Calculated properties

| Crystal | Symmetry | Case | Functional | Calculated electronic band gap [eV] | expt. |
|---|---|---|---|---|---|
| CeTe3 | - | sheet | LDA | 0.00 | - |
| ordered Mg0.25Zn0.75Te | Amm2 | - | HSE06 | 2.15 | Mg0.25Zn0.75Te (alloy, F-43m): band gap = 2.4 eV (UV-vis-NIR transmittance) |
| NbReSe2Te2 | P-6m2 | at 3 GPa | r²SCAN | 0.00 | - |
| Li8HfO6 | R-3 | at 2.5 GPa | HSE06@PBE | 7.38 | - |
| cubic BiAgCs2Br6 | - | - | r²SCAN | 1.65 | band gap = 2.19 eV (elpasolite (double perovskite), powder, indirect) |
| rhombohedral TiBaO3 | - | at 4 GPa | HSEsol | 3.72 | TiBaO3 (P4mm) at ambient pressure: band gap = 3.25 eV |
| L10 PdPt | - | -1.5% biaxial strain in the (001) plane | GGA-PBE | 0.00 | - |
| SrBaF2Cl2 | Imma | - | HSE06@PBE | 7.09 | - |
| W2HgMgO8 | P2 | - | GGA-PBE | 2.45 | - |
| InGaAl2O6 | R3 | -1.2% biaxial strain in the (0001) plane | GGA-PBE | 3.15 | - |
| ordered Sn0.25Ge0.75O | Cmmm | - | r²SCAN | 0.00 | - |
| Zn2CdTe3 | C222_1 | +0.75% biaxial strain in the (100) plane | HSE06@PBE | 1.70 | - |
| ZnMg2O3 | P-3m1 | +1.6% uniaxial strain along [1-100] | HSE06@PBE | 4.91 | - |
| ordered MoSe0.5Te1.5 | P3m1 | -0.75% biaxial strain in the (0001) plane | LDA | 0.58 | - |
| SrAl2HfO6 | R32 | at 12 GPa | PBE0 | 6.28 | - |
| ordered Ge1.5Si1.5N4 | Pm | -1.5% biaxial strain in the (100) plane | PBE+D3(BJ) | 3.40 | - |